Calculated properties

r2SCAN meta-GGA run on famatinite-type In₀.₂₅Ga₀.₇₅N, (100)-oriented surface, 6.9 Å thick layer finished: electron affinity = 4.80 eV
r2SCAN meta-GGA run on InBi [#59], (010)-oriented surface, 14.1 Å thick layer finished: work function = 3.97 eV
r2SCAN meta-GGA run on CsK₂OsO₄ [#119], (100)-oriented surface, 12.8 Å thick layer finished: ionization potential = 3.17 eV
HSE06 hybrid DFT run on hexagonal Gd₂O₂S, (10-11)-oriented surface, 8.9 Å thick layer finished: net moment = 2.80 μB per atom
vdW-DF3-opt1 run on Sc4ZrRh5 [P4/mmm], Ta substituting for Zr, 1 in 4 (remark: doubtful: it includes the strain energy of another functional's geometry) finished: substitution energy = 0.98 eV
HSE06+D3 run on InGaS₂Se [#36], ultrathin sheet, 3-layer slab finished: mean distance to the nearest neighbour = 2.350 Å
DFT (PBEsol) run on VNi12Ga3 [P4/mmm] finished: elastic constant C13 = 178.6 GPa, elastic constant C33 = 287.7 GPa, elastic constant C44 = 135.8 GPa, largest spin moment on one atom = 0.239 μB, Poisson's ratio (Hill average) = 0.307
HISS run on chalcopyrite AgAlTe₂, vanadium incorporated on the Al sublattice, sublattice concentration 1/8 finished: calculated widest gap near the Fermi level = 1.925 eV, calculated gap between filled and empty levels = 1.925 eV, net spin moment of the cell = 2 μB, largest spin moment on one atom = 2.128 μB [measured: undoped AgAlTe2 (I-42d): band gap 2.27 eV (300 K, room-temperature measurement quoted from Tell et al.)]